{"formula": "NaC₉", "sg": "No. 65", "xc": "r2SCAN+rVV10", "volume [Å^3/atom]": 11.0}
{"formula": "Ba2SnTcO6", "sg": "Fm-3m", "xc": "r2SCAN", "volume [Å^3/atom]": 13.7}
{"formula": "Cs2AgBr4", "sg": "P4/mmm", "xc": "r2SCAN+rVV10", "volume [Å^3/atom]": 41.6}
{"formula": "NaNiCo₂O₆", "sg": "No. 12", "xc": "r2SCAN", "volume [Å^3/atom]": 11.2}
{"formula": "TaPdB", "sg": "No. 63", "xc": "r2SCAN", "volume [Å^3/atom]": 12.4}
{"formula": "NaCa₂YPb₂", "sg": "No. 115", "xc": "r2SCAN", "volume [Å^3/atom]": 34.5}
{"formula": "RbScSe₂", "sg": "No. 166", "xc": "HSEsol", "volume [Å^3/atom]": 26.7}
{"formula": "Ba₅Bi₂O₉(O₂)", "sg": "No. 38", "xc": "r2SCAN", "volume [Å^3/atom]": 17.1}
{"formula": "LiCuO₂", "sg": "No. 12", "xc": "r2SCANh", "volume [Å^3/atom]": 9.2}
{"formula": "HgTe", "sg": "R-3m", "xc": "r2SCAN+D4", "volume [Å^3/atom]": 35.3, "experiment": "HgTe (F-43m): volume 34.01 Å³/atom (diffraction)"}
{"formula": "TlCrCl3", "sg": "C2221", "xc": "r2SCAN+U", "volume [Å^3/atom]": 25.4}
{"formula": "Li2MnCrO4", "sg": "C2/c", "xc": "PBE+U", "volume [Å^3/atom]": 9.3}
{"formula": "KBiFe₂O₅", "sg": "No. 13", "xc": "r2SCAN+U", "volume [Å^3/atom]": 15.1}
{"formula": "KRu₂Ge₂", "sg": "No. 139", "xc": "r2SCAN", "volume [Å^3/atom]": 20.2}
{"formula": "RaNpO₃", "sg": "No. 74", "xc": "PBE", "volume [Å^3/atom]": 17.6}
{"formula": "Na₂Fe₃As₄", "sg": "No. 72", "xc": "r2SCAN", "volume [Å^3/atom]": 18.9}
{"formula": "LiMn2BO4", "sg": "Pc", "xc": "r2SCAN", "volume [Å^3/atom]": 9.8}
{"formula": "Rb₂TlSb₃", "sg": "No. 160", "xc": "HSEsol", "volume [Å^3/atom]": 35.7}
{"formula": "Bi₉I₂", "sg": "No. 11", "xc": "r2SCAN+rVV10", "volume [Å^3/atom]": 37.1, "experiment": "volume 36.59 Å³/atom (diffraction)"}
{"formula": "Cs2LiLaH6", "sg": "Fm-3m", "xc": "r2SCAN", "volume [Å^3/atom]": 19.4}
{"formula": "ZrMn₅Zn₃Sn", "sg": "No. 8", "xc": "r2SCAN+rVV10", "volume [Å^3/atom]": 15.7}
{"formula": "BiMgF₇", "sg": "No. 74", "xc": "r2SCAN", "volume [Å^3/atom]": 16.2}
{"formula": "FeOsO4", "sg": "P312", "xc": "r2SCAN+U", "volume [Å^3/atom]": 10.3}
{"formula": "Mg₃P₂Te", "sg": "No. 182", "xc": "r2SCANh", "volume [Å^3/atom]": 26.9}